Calculations on the (10-10) face of PdRhSe3 (#148) (3.7 Å film) with HSE06 yield a CBM depth below vacuum of 4.77 eV. With HSE06, we obtain for a Si atom occupying an Al lattice site (Si_Al) in La5Ag4Al (#123) (1 in 4) a substitutional energy of -0.28 eV. With r2SCAN, we obtain for the (110) face of CaLaCuGa (#216) (10.2 Å film) a surface energy σ of 0.80 J/m2. Calculations on a neutral Ti-on-Ir antisite (Ti_Ir) in MgTiIrRh (#216) (32-atom cell, from the pure elements) with PET-OMAD-S (machine-learned potential) yield an energy of formation of 2.50 eV. With r2SCAN, we obtain for Pb3SnS4 (#11) a ΔH_f of -0.62 eV/atom. With PBEsol, we obtain for a film with its surfaces parallel to the (001) planes of NiFe2Se4 (about 10 Å thick) a total magnetic moment per atom of 0.48 Bohr magnetons per atom. Calculations on a neutral Cu interstitial in MgCdZn5O7 (R3m) (42-atom cell, from the pure elements) with SevenNet-l3i5 (machine-learned potential) yield an energy of formation of 2.02 eV. With HSE06, we obtain for the (010) surface of Sr2NiGe2 (C2/m) (6.4 Å film) (remark: doubtful: it includes the strain energy of another functional's geometry) a surface energy σ of 0.87 J/m2. Calculations on a Co atom occupying a Fe lattice site (Co_Fe) in FeRhNi6 (#123) (1 in 4) with r2SCAN (remark: doubtful: it includes the strain energy of another functional's geometry) yield a substitutional energy of 0.40 eV. Calculations on the (100) face of Sr2Zn3As2O2 (#139) (8.1 Å film) with vdW-DF3-opt2 (remark: doubtful: it includes the strain energy of another functional's geometry) yield a surface energy σ of 0.99 J/m2. With rVV10, we obtain for Zr3VS8 (#166) a C13 of 13.50 GPa, a C33 of 40.79 GPa, a C44 of 2.88 GPa, a maximum local spin moment of 1.009 μB and a ν_H of 0.311. With r²SCAN+rVV10, we obtain for a Zn atom occupying a Fe lattice site (Zn_Fe) in ScCoFeGe2 (#119) (1 in 5) a substitutional energy of 0.09 eV. With r2SCAN, we obtain for Al substituting for Ga in NaGaGeO4 (I-4) (1 in 5) (remark: doubtful) a substitutional energy of -3.11 eV. Calculations on the (10-10) face of BaCu2Al (#166) (12.3 Å film) with HSE06 yield a calculated band gap of 0.00 eV. With HSEsol, we obtain for the (001) face of Ag3Al (#15) (4.7 Å film) a workfunction of 4.47 eV. Calculations on a Ga atom occupying a Si lattice site (Ga_Si) (next to 4 Pt, 3 Si and 3 Ti) in TiPtSi2 (#31) (1 in 16) with PBEsol yield a mean density of states in a window of roughly ±0.4 eV centred on E_F of 0.474 states/eV per atom. Calculations on the (0001) face of Pd3In (#194) (11.3 Å film) with rev-vdW-DF2 yield a workfunction of 5.05 eV. With LDA, we obtain for γ-Ni2SiO4 a maximum local spin moment of 1.558 μB. As measured, Ni2SiO4 (Pnma) has an ordered moment of 2.08 μB (for Ni, 2 K, neutron powder diffraction). Calculations on the (100) surface of Ti4VIr3 (I4/mmm) (4.3 Å film) with HSE06 yield a calculated band gap of 0.00 eV. With LDA, we obtain for an atomically thin sheet of ordered WS1.5Te0.5 (#8) (1 layer) (remark: doubtful) an ionization energy of 5.99 eV. With SG4, we obtain for Sr substituting for La in La2CuAl6Si4 (R-3m) (1 in 8) a mean density of states in a window of roughly ±0.4 eV centred on E_F of 0.288 states/eV per atom. With HISS+SOC, we obtain for the (001) surface of PbSeO4 (P21/c) (7.0 Å film) a calculated lowest direct bandgap of 5.320 eV. As measured, bulk PbSeO4 (P21/c) has a band gap of 4.3 eV (powder, diffuse reflectance). With r2SCAN, we obtain for a neutral Ga-on-Al antisite (Ga_Al) (next to 1 As and 3 Sb) in ordered Ga0.5Al0.5As0.25Sb0.75 (#1) (32-atom cell, from the pure elements) an energy of formation of 0.11 eV. With PET-OMat-S (machine-learned potential), we obtain for Ca4PtAu (#123) a ΔH_f of -0.67 eV/atom.